Computed values

SmPd2Al3 in P6/mmm, #191; r²SCAN; V/N: 17.8 Å^3/atom; vs expt.: volume = 17.76 Å³/atom (diffraction)
Mg2Pd3Ga in P-3m1, #164; r²SCAN; V/N: 15.1 Å^3/atom